At the PBE level, fluorite CdF2 (space group Fm-3m) (at 8 GPa) shows a hole mass (harmonic mean over directions) of 2.890 m_e. According to PBE, ordered Hf$_{0.75}$Zr$_{0.25}$O$_{2}$ (space group P$\bar{4}$m2) (remark: doubtful) has a hole mass (harmonic mean over directions) of 1.239 m_e. According to PBEsol, Fe$_{2}$PtNi (space group Pmmm) has a lattice constant a of 2.610 Å, a lattice constant b of 3.613 Å, a lattice constant c of 5.154 Å, a density of 12.49 g/cm³ and a mean distance to the nearest neighbour of 2.483 Å. At the PET-OMat-S+D3(BJ) (machine-learned potential) level, HfCl4 (space group P2/c) (-0.75% biaxial strain in the (001) plane) shows an energy relative to the unstrained cell of 0.169 meV/atom and a mean in-plane stress, positive in tension of -0.149 GPa. According to r²SCAN, LiNbO$_{2}$ (space group P6$_{3}$/mmc) ((0001) in-plane biaxial strain of +2%) has a volume of 9.8 Å³ per atom. When unstrained LiNbO2 (P63/mmc) is measured, the volume is 9.66 Å³/atom (diffraction). According to HSE06, a 2D sheet of Fe$_{2}$AsI (uniaxial ΔL/L$_{0}$ = +0.5% along the in-plane direction orthogonal to a shortest lattice vector) has a largest spin moment on one atom of 3.221 μB. At the LDA level, cubic BaCl$_{2}$ (space group Fm$\bar{3}$m) (uniaxial strain ε = +0.5% along [001]) (remark: doubtful) shows a hole mass (harmonic mean over directions) of 1.039 m_e. At the PBE0 level, cubic GeTe (remark: doubtful: the step to a band edge, which was taken from another method's bands, may not hold here) shows a computed smallest direct gap of 0.846 eV. At the PBE+D3(BJ) level, WNb$_{3}$S$_{7}$Se (space group P3m1) (under 6 GPa) shows a volume of 17.1 Å³ per atom. According to LDA, CuCl$_{2}$ (space group Fm$\bar{3}$m) (remark: doubtful: it includes the strain energy of another functional's geometry) has an energy relative to the R-3m structure of 371.8 meV/atom. At the PBEsol level, ordered Mg$_{0.4}$Zn$_{0.6}$O (space group Imm2) (+1% biaxial strain in (010), no Poisson relaxation) shows a mean distance to the nearest neighbour of 1.983 Å, a shortest distance from Zn to its first shell of neighbours of 1.981 Å and a longest distance from Zn to its first shell of neighbours of 1.998 Å. According to SCAN, HgZn$_{5}$Te$_{6}$ (space group Cm) (remark: doubtful: it includes the strain energy of another functional's geometry) has a formation energy of -0.42 eV per atom.